Simulation summary

DFT (PBE) predicts that substitutional S on the I site (8-fold site) in tetragonal I2 Li4 Pb1 Se2 in No. 123 (25% S) has a lattice constant a of 4.688 Å, a lattice constant c of 10.73 Å, a mean distance from the doped site to its 8 nearest neighbours of 2.611 Å and a change in volume per atom of -7.887 %.
DFT (PBE) predicts that substitutional Si on the Ga site in tetragonal ordered NiGa0.5Al0.5 in No. 123 (12.5% Si) has a lattice constant a of 4.077 Å, a lattice constant c of 2.928 Å, a mean distance from the doped site to its 8 nearest neighbours of 2.430 Å and a change in volume per atom of -0.673 %.
DFT (PBE) gives WP2 in C2/m a lattice constant a of 8.534 Å, a lattice constant b of 3.190 Å, a lattice constant c of 7.510 Å, a density of 9.147 g/cm³, a mean distance to the nearest neighbour of 2.399 Å and a β of the conventional cell of 119.2 °. In experiments on it, a = 8.49, b = 3.162, c = 7.456 Å (alpha, monoclinic OsGe2-type, single crystal, single-crystal X-ray diffraction, on the paper's own axes) and the density is 9.3 g/cm³ (α).
r2SCAN meta-GGA predicts that substitutional Sn on the Al site (next to 2 As and 2 P) in orthorhombic Al3 As2 P1 in No. 44 (1 in 15) has a lattice constant a of 3.982 Å, a lattice constant b of 11.95 Å, a lattice constant c of 5.618 Å, a mean distance from the doped site to its 4 nearest neighbours of 2.585 Å and a change in volume per atom of 1.156 %.